DFT results

compound  symmetry  lab value  theory  result
monoclinic Ba₂CuTeO₆  C2/m, no. 12  -  AM05  lattice constant a 10.368 Å; lattice constant b 5.676 Å; lattice constant c 10.179 Å; cell angle β 107.29 degrees
monoclinic hexavanadium tridecaoxide (V₆O₁₃)  C2/m, no. 12  a = 11.922, b = 3.68, c = 10.138 Å (on the paper's own axes)  r2SCAN  lattice constant a 11.859 Å; lattice constant b 3.659 Å; lattice constant c 10.127 Å; cell angle β 100.75 degrees
C54-titanium disilicide  -  a = 4.8, b = 8.27, c = 8.55 Å (quoted from Rosenkranz and Frommeyer, on the paper's own axes)  optB88-vdW  lattice constant a 4.830 Å; lattice constant b 8.339 Å; lattice constant c 8.558 Å
delta-Y2S3  P21/m  -  r2SCAN+D4  lattice constant a 10.173 Å; lattice constant b 4.019 Å; lattice constant c 17.582 Å; cell angle β 98.64 degrees
tetragonal trinickel phosphide (Ni₃P)  I4̄, no. 82  a = 8.954, c = 4.386 Å (tI32)  PBE+U  lattice constant a 9.081 Å; lattice constant c 4.472 Å
cubic cesium sodium iron chloride  -  a = 10.278 Å (30 K, neutron powder diffraction)  PBE+U  lattice constant a 10.540 Å
stannite copper zinc germanium selenide  -  a = 5.62, c = 11.06 Å (stannite)  optB86b-vdW  lattice constant a 5.611 Å; lattice constant c 11.238 Å
Mn15Si26  I-42d  a = 5.53 Å (approximate, common to the higher manganese silicides)  HSE06+D3  lattice constant a 5.424 Å; lattice constant c 64.554 Å
C14 YOs₂  P6₃/mmc, no. 194  a = 5.307, c = 8.786 Å (MgZn2 type (C14))  vdW-DF2  lattice constant a 5.431 Å; lattice constant c 9.107 Å
double perovskite tricalcium tungstate  -  a = 5.54, b = 5.79 Å (powder XRD, on the paper's own axes)  rev-vdW-DF2  lattice constant a 5.526 Å; lattice constant b 5.820 Å; lattice constant c 9.694 Å; cell angle β 124.44 degrees
hexagonal titanium germanide Ti₅Ge₃  P6₃/mcm, no. 193  a = 7.537, c = 5.223 Å (Mn5Si3 type, X-ray diffraction)  vdW-DF2  lattice constant a 7.716 Å; lattice constant c 5.326 Å
gallium phosphide (GaP)  -  a = 5.451 Å (zincblende, 298 K)  revPBE+D3  lattice constant a 5.420 Å
SeO2  P42/mbc  a = 8.35, c = 5.05 Å (tetragonal)  revPBE  lattice constant a 9.424 Å; lattice constant c 5.312 Å
cubic thallium iodide  -  a = 4.198 Å (CsCl type)  OFR2  lattice constant a 4.164 Å
NaBO2  R-3c  a = 11.925, c = 6.439 Å (X-ray diffraction)  revPBE+D3  lattice constant a 11.989 Å; lattice constant c 6.309 Å
cubic lithium platinum boride Li₂Pt₃B  P4₃32, no. 212  a = 6.755 Å  vdW-DF2  lattice constant a 7.018 Å